1. SnSi4CGe4 [R3m], at 1 GPa: GFN1-xTB (tight binding) volume per atom 20.8 Å3/atom
2. Sc2Cl3Br3 [R3]: PBE+D3(BJ) frequency of the lowest Γ-point optical mode (negative values denote imaginary frequencies) 62.13 cm⁻¹, one-third of the trace of the high-frequency dielectric tensor 3.803, n∞ (orientational average) 1.950, Δn (ne − no) -0.198
3. Hf2SeS [Imm2]: r²SCAN DOS near EF (about ±0.2 eV) 0.063 states/eV per atom
4. FePd (iron palladium) [P6_3/mmc]: GGA-PBEsol magnetic moment per atom 1.57 Bohr magnetons per atom; vs experimental value: Fe0.5Pd0.5 (alloy, Fm-3m): saturation moment per atom 1.604 μB
5. melilite-type La2Si3N4O3: MACE-MPA-0 (machine-learned potential) (remark: without LO-TO splitting) maximum zone-center phonon frequency (no LO-TO splitting) 1013 cm⁻¹
6. monoclinic cobalt diantimonide, uniaxial strain ∥ [100]: +1%: GGA-PBE first-shell Co bond distance (max.) 2.608 Å, mean transverse normal strain -0.258 %
7. Bi2Sb2Se3Te3 [R3m], -1% uniaxial strain along [1-100]: SevenNet-l3i5+D3(BJ) (machine-learned potential) strain energy per atom 0.339 meV/atom, uniaxial stress (+ tensile, − compressive) -0.363 GPa
8. TiSi (titanium monosilicide) [Cmmm], +1% equibiaxial strain in (010): optB86b-vdW DOS near EF (about ±0.2 eV) 0.546 states/eV per atom, mean Fermi speed 4.394 10⁵ m/s, strain energy per atom 1.303 meV/atom, half-trace of the in-plane stress tensor (compression negative) 1.801 GPa
9. Bi3Sb5 [R3m]: GGA-PBEsol bulk elastic modulus 43 GPa
10. Sc3NiB2C2 [C2/m]: GGA-PBE volume per atom 12.1 Å3/atom
11. Sr2MnFeO6 [P4/mmm], -0.8% equibiaxial strain in (100): GGA-PBEsol volume per atom 10.8 Å3/atom
12. ordered RuGe0.5Si0.5 [P4/mmm], at a pressure of 8 GPa: LDA (VWN) theoretical band gap Eg 0.00 eV; vs experimental value: RuGe0.5Si0.5 (alloy, P213) at ambient pressure: band gap 0.2 eV (electrical transport)
13. 27R-SiC [R3m], +1.6% uniaxial strain along [11-20], other dimensions held: GGA-PBEsol strain energy per atom 3.824 meV/atom, uniaxial stress (+ tensile, − compressive) 7.621 GPa
14. AgAl [P-6m2], +1.6% biaxial strain in the (0001) plane: PET-MAD-S 1.6 (machine-learned potential) strain energy per atom 3.153 meV/atom, half-trace of the in-plane stress tensor (compression negative) 1.877 GPa
15. Y3Sc2AlN6 [P2/m]: LAK (remark: doubtful: it includes the strain energy of another functional's geometry) formation energy -1.64 eV/atom
16. CdZn2Te3 [P3m1]: PBE+D3 electron effective mass 0.07 mₑ